{"formula": "TiAg3", "sg": "I4/mmm, tetragonal", "xc": "PBEsol", "heat of formation [eV atom⁻¹]": 0.06}
{"formula": "L10 PdAu", "xc": "PBEsol", "ab-plane electron-phonon resistivity at 300 K [uOhm cm]": 2.542, "phonon contribution to the c-axis resistivity at 300 K [uOhm cm]": 2.877, "total EPC strength λ": 0.120, "mean free path le of conduction electrons at 300 K [nm]": 40.20, "observed": "PdAu (alloy, Fm-3m): resistivity = 23.53 μΩ cm (293 K, recommended value from a critical evaluation of measurements)"}
{"formula": "NaNCO", "sg": "R3m, rhombohedral", "case": "+0.5% biaxial strain in the (0001) plane", "xc": "PBEsol", "average electron effective mass [m0]": 0.65}
{"formula": "InN (indium(III) nitride)", "case": "+3.6% biaxial strain in the (0001) plane, other dimensions held", "xc": "PBEsol", "mean nearest-neighbor separation [angstrom]": 2.199, "shortest bond length from In to its first coordination sphere [angstrom]": 2.199, "longest center-to-vertex distance in the In coordination polyhedron [angstrom]": 2.211}
{"formula": "D022 titanium trialuminide", "sg": "I4/mmm, tetragonal", "xc": "r2SCAN", "electronic density of states near the Fermi level (within about 0.2 eV) [states/eV per atom]": 0.403, "average vF [10⁵ m/s]": 5.009, "directionally averaged bare plasma frequency [eV]": 4.431, "in-plane Drude plasma frequency [eV]": 4.567, "Drude plasma energy ħω_p along the c axis [eV]": 4.147, "ρ × λ (directional average) [10⁻¹⁶ Ω m²]": 14.27}
{"formula": "tetragonal lead titanium oxide", "case": "-1% biaxial strain in the (001) plane", "xc": "PBEsol", "polycrystalline shear wave velocity [km s⁻¹]": 2.229, "Debye temperature derived from elastic moduli [K]": 314.6, "observed": "unstrained PbTiO3 (P4mm): Debye temperature = 337 K (polycrystal, calorimetric, specific heat)"}
{"formula": "MgZnSe2", "sg": "R3m, rhombohedral", "xc": "LDA", "average volume per atom [Å3/atom]": 23.4}
{"formula": "Au2BiSn", "sg": "P-6m2, hexagonal", "xc": "MACE-MPA-0 (machine-learned potential)", "bulk modulus K [GPa]": 68}
{"formula": "rock-salt strontium sulphide", "case": "+3.6% uniaxial strain along [111]", "xc": "GW (G0W0@PBE)", "computed VBM–CBM gap [eV]": 3.85, "observed": "unstrained SrS (Fm-3m): band gap = 4.32 eV (an indirect gap, at an unstated temperature)"}
{"formula": "LaNi2Si2", "sg": "I4/mmm, tetragonal", "xc": "PBE+SOC", "electronic density of states near the Fermi level (within about 0.2 eV) [states/eV per atom]": 0.765}
{"formula": "Ta2AgAl5", "sg": "P4/mmm, tetragonal", "xc": "PET-OMAD-S (machine-learned potential)", "C44 [GPa]": 78.25, "ν_VRH": 0.270, "longitudinal wave velocity of the polycrystalline aggregate [km s⁻¹]": 5.443, "polycrystalline shear wave velocity [km s⁻¹]": 3.056, "Debye temperature derived from elastic moduli [K]": 401.4}
{"formula": "AuY", "sg": "Pm-3m, cubic", "case": "on the lattice of MgY", "xc": "PBEsol", "electronic density of states near the Fermi level (within about 0.2 eV) [states/eV per atom]": 0.633, "average vF [10⁵ m/s]": 5.798, "directionally averaged bare plasma frequency [eV]": 4.850, "ρ × λ (directional average) [10⁻¹⁶ Ω m²]": 13.61}
{"formula": "rock-salt hafnium monocarbide", "case": "at 4 GPa", "xc": "PBEsol", "total EPC strength λ": 0.171, "mean free path le of conduction electrons at 300 K [nm]": 25.59}
{"formula": "TiMo2", "sg": "I4/mmm", "xc": "r2SCAN", "remark": "without LO-TO splitting", "highest Γ-point phonon frequency [cm⁻¹]": 274}
{"formula": "CdMgS2", "sg": "R3m, rhombohedral", "xc": "PET-MAD-S 1.6 (machine-learned potential)", "lowest Γ-point phonon frequency excluding acoustic modes (imaginary reported as negative) [cm⁻¹]": 63.92}
{"formula": "CaCP2", "sg": "R-3m", "xc": "LDA", "computed minimum direct band gap [eV]": 0.508}
{"formula": "LiH (lithium hydride)", "sg": "Fm-3m, cubic", "xc": "PET-OMAD-S (machine-learned potential)", "Hill-averaged shear modulus GH [GPa]": 37.60, "isotropic Young's modulus in the Voigt–Reuss–Hill (VRH) scheme [GPa]": 84.46, "C11 [GPa]": 87.03, "C12 [GPa]": 12.50, "C44 [GPa]": 37.83, "ν_VRH": 0.123, "observed": "shear modulus = 35.6 GPa (polycrystal, 298 K, 7Li isotope, ultrasound), Young's modulus = 77.6 GPa (powder, ultrasonic pulse-echo), C11 = 66.33 GPa (single crystal, 298 K, natural Li isotopes, adiabatic), C12 = 15.4 GPa (single crystal, 298 K, 7Li isotope, adiabatic), C44 = 42.4 GPa (single crystal, ultrasonic sound velocity), Poisson's ratio = 0.089 (polycrystal, 298 K, 7Li isotope, Voigt average of single-crystal constants, ultrasound)"}
{"formula": "Ba3MgS4", "sg": "Pm-3m, cubic", "xc": "PET-OMAD-S (machine-learned potential)", "heat of formation [eV atom⁻¹]": -1.75}
{"formula": "PbHgO2", "sg": "R-3m, rhombohedral", "xc": "HSE06@PBE", "computed VBM–CBM gap [eV]": 1.96}
{"formula": "rock-salt sodium fluoride", "sg": "Fm-3m, cubic", "case": "+2% uniaxial strain along [111], other dimensions held", "xc": "PBE+D3", "computed VBM–CBM gap [eV]": 6.31, "observed": "unstrained NaF (Fm-3m): band gap = 11.0 eV"}
{"formula": "MoSiC2", "sg": "R3m", "xc": "PBE", "remark": "doubtful: it includes the strain energy of another functional's geometry", "heat of formation [eV atom⁻¹]": 0.25}
{"formula": "Zn2HgSSe2", "sg": "I-4m2, tetragonal", "xc": "PBEsol", "average electron effective mass [m0]": 0.05}
{"formula": "fluorite-type platinum dialuminide", "sg": "Fm-3m, cubic", "xc": "PBEsol", "lattice parameter a [angstrom]": 5.896, "crystal density [g/cc]": 8.069, "mean nearest-neighbor separation [angstrom]": 2.553, "observed": "a = 5.92 Å (cF12), density = 7.963 g/cm³ (X-ray)"}
{"formula": "TiTaCN", "sg": "P4/mmm, tetragonal", "xc": "PBEsol", "remark": "without LO-TO splitting", "highest Γ-point phonon frequency [cm⁻¹]": 632}